DFT results

According to r2SCAN, tetragonal Bi2O2Se in I4/mmm has a formation energy per atom of -1.0 eV per atom. In the lab, it shows a formation enthalpy of -438 kJ/mol (give or take 0.035, at 298 K, from decomposition pressures).
At the r2SCAN level, monoclinic Nb2TiCaBa4O12 in Cm shows a formation energy per atom of -3.3 eV per atom.
At the HSE06 level, hexagonal Sn3MgCaO8 in P6_3mc shows a formation energy per atom of -2.0 eV per atom.
According to r2SCAN+rVV10, Ba2RuC18H18Cl6 in P-1 has a formation energy per atom of -0.5 eV per atom.
According to PBE0, trigonal ordered Ga0.5Al0.5F3 in P312 has a formation energy per atom of -3.2 eV per atom.
At the r2SCAN+rVV10 level, tetragonal AlIn2Sb3 in I-4m2 shows a formation energy per atom of -0.2 eV per atom.
At the r2SCAN+rVV10 level, monoclinic SnCd4HgCs2Se8 in C2/c shows a formation energy per atom of -0.8 eV per atom.
According to r2SCAN, tetragonal Ti3MnPb4O12 in I4mm has a formation energy per atom of -2.3 eV per atom.
At the r2SCAN level, K2NaPO4 in Pnma shows a formation energy per atom of -2.4 eV per atom.
According to r2SCAN, hexagonal BiSn2Rh3 in P6/mmm has a formation energy per atom of -0.4 eV per atom.
At the r2SCAN level, BaCaSn2Te2O12 in P312 shows a formation energy per atom of -2.0 eV per atom.
According to PBEsol, hexagonal Ag4PtSr in P-6m2 has a formation energy per atom of -0.3 eV per atom.